orthorhombic SrCa2MoN4 (space group #31) by r²SCANh -> calculated smallest direct gap 3.699 eV, median energy of the optical transitions 6.916 eV
monoclinic Sc2Ga4AlInO12 (space group #5) by HSE06 hybrid DFT -> calculated smallest direct gap 4.596 eV
monoclinic CdClI (space group #12) by DSH -> calculated smallest direct gap 4.516 eV
triclinic CH3N3O2Se (space group #2), P = 2 GPa by HSE06+D3(BJ) -> calculated smallest direct gap 5.019 eV
orthorhombic SO3 (sulphur trioxide) (space group #40) by LMBJ -> calculated smallest direct gap 7.132 eV
orthorhombic In2O3 (indium(III) oxide) (space group #36), -3% (001) biaxial strain by evGW0@r²SCAN -> calculated smallest direct gap 3.012 eV; vs observed: unstrained In2O3 (cubic, Ia-3): band gap = 2.8 eV
orthorhombic In2TeSe (space group #69) by HSE06 hybrid DFT -> calculated smallest direct gap 0.366 eV, hole mass (harmonic mean over directions) 0.315 m_e
triclinic CuAg3Zn2Si2S8 (space group #1), ε_[010] = -2%, uniaxial by HSE06 hybrid DFT -> calculated smallest direct gap 2.576 eV
monoclinic SnGeSSe (space group #11) by optB88-vdW -> calculated smallest direct gap 0.999 eV
ZnTa2O6 (space group C2), -1.2% biaxial strain in the (001) plane by mBEEF -> calculated smallest direct gap 4.494 eV; vs observed: unstrained ZnTa2O6 (Pbcn): band gap = 4.36 eV
trigonal GaAl2Sb3 (space group #156) by HSE06 hybrid DFT -> calculated smallest direct gap 1.077 eV
tetragonal Na2HF (space group #123) by r²SCANh -> calculated smallest direct gap 6.293 eV, median energy of the optical transitions 9.104 eV
monoclinic B6As5Sb (space group #6) by HSE06 hybrid DFT -> calculated smallest direct gap 1.709 eV, hole mass (harmonic mean over directions) 0.242 m_e
rhombohedral NaCdF3 (space group #161), ε_[11-20] = +1%, uniaxial by HSE06 hybrid DFT -> calculated smallest direct gap 5.513 eV, median energy of the optical transitions 15.02 eV, energy relative to the unstrained cell 0.197 meV/atom, uniaxial stress, positive in tension 0.584 GPa
orthorhombic Ti3N4 (titanium(IV) nitride) (space group #62), cell parameters taken from Zr3N4 by DFT-LDA (remark: doubtful: a control may not isolate what it is meant to, or may not be quite as described) -> calculated smallest direct gap 0.664 eV
monoclinic In2Al2BP5 (space group #8), -1.2% (010) biaxial strain by r2SCAN meta-GGA -> calculated smallest direct gap 0.993 eV
hexagonal MgHCl (space group #194), +0.75% (11-20) biaxial strain by B3LYP -> calculated smallest direct gap 4.661 eV
CsNaBi2Ti4O12 (space group Amm2), -0.5% biaxial strain in the (001) plane by r2SCAN meta-GGA -> calculated smallest direct gap 2.949 eV
CdCN2 (space group R-3m), +2.4% shear strain between [11-20] and [0001] by DFT (PBEsol) -> calculated smallest direct gap 2.370 eV
In3Ga4P6As (space group Cm), -1.5% biaxial strain in the (100) plane by HSE06 hybrid DFT -> calculated smallest direct gap 1.875 eV
InGa3Al2N6 (space group C222) by evGW0@PBEsol -> calculated smallest direct gap 2.986 eV
rhombohedral YAuSTe (space group #166), cell parameters taken from LaAuSTe by HSE06+D3(BJ) (remark: doubtful) -> calculated smallest direct gap 0.256 eV
epsilon-iron monosilicide, ε_[110] = -1.5%, uniaxial by DFT (PBEsol) (remark: doubtful: the gap is so narrow that the bands may be crossed or inverted) -> calculated smallest direct gap 0.132 eV; vs observed: unstrained FeSi (cubic FeSi (B20), P213): smallest direct gap = 0.07 eV (single crystal, 7 K, spectroscopic ellipsometry)
tetragonal PbGe2SeTe2 (space group #139) by HISS -> calculated smallest direct gap 0.961 eV